GaAl2InN4 [Pmm2, No. 25] | PBE+D3(BJ) | cell volume per atom: 12.7 A^3/atom
YSc2N3 [P4/mmm, No. 123], (100) in-plane biaxial strain of +1.5% | DFT (LDA) | cell volume per atom: 12.3 A^3/atom
NiAl5 [C2/m], +4.5% biaxial strain in the (001) plane | EAM (force field) | cell volume per atom: 15.4 A^3/atom
silver lanthanum tungstate [C2/m, No. 12], (001) in-plane biaxial strain of -3% | DFT-PBEsol | cell volume per atom: 13.2 A^3/atom
MoTaS4 [P-6m2] | PBE+D3(BJ) | cell volume per atom: 18.0 A^3/atom
Ta4C5 [I4/m, No. 87], (001) in-plane biaxial strain of +2% | DFT-PBE | cell volume per atom: 12.5 A^3/atom
GaAlNP [P3m1, No. 156], +2% uniaxial deformation along [0001] | PET-OMat-S (machine-learned potential) | cell volume per atom: 15.6 A^3/atom
Cs2Sn2Cl3Br3 [Pmm2, No. 25], (001) in-plane biaxial strain of +1.2% | DFT-PBEsol | cell volume per atom: 36.3 A^3/atom
MgPbO2 [P4mm, No. 99] | r²SCAN+rVV10 | cell volume per atom: 17.2 A^3/atom
Ag5CuSn2 [Pmm2], -0.5% uniaxial strain along [010] | DFT-r2SCAN | cell volume per atom: 18.1 A^3/atom
tetragonal strontium carbide [I4/mmm, No. 139], +1% uniaxial deformation along [001] | PET-OMat-S (machine-learned potential) | cell volume per atom: 19.4 A^3/atom [lab value: unstrained SrC2 (I4/mmm): volume 19.09 Å³/atom (diffraction)]
Ge3Si2 [R-3m, No. 166], (0001) in-plane biaxial strain of +1.2% | GFN1-xTB (tight binding) | cell volume per atom: 23.7 A^3/atom
LiH [Fm-3m], -1.6% uniaxial strain along [111] | DFT-PBEsol | cell volume per atom: 7.7 A^3/atom [lab value: unstrained LiH (Fm-3m): volume 8.16 Å³/atom (diffraction)]
Mo2CrN3 [P-6m2, No. 187] | PET-OMat-S (machine-learned potential) | cell volume per atom: 9.6 A^3/atom
RuNi2Ga [Fm-3m, No. 225], pressure: 12 GPa | DFT-PBE | cell volume per atom: 11.9 A^3/atom
TaNb2CN2 [Immm, No. 71], +1% uniaxial deformation along [010] | PET-OMAD-S (machine-learned potential) | cell volume per atom: 10.8 A^3/atom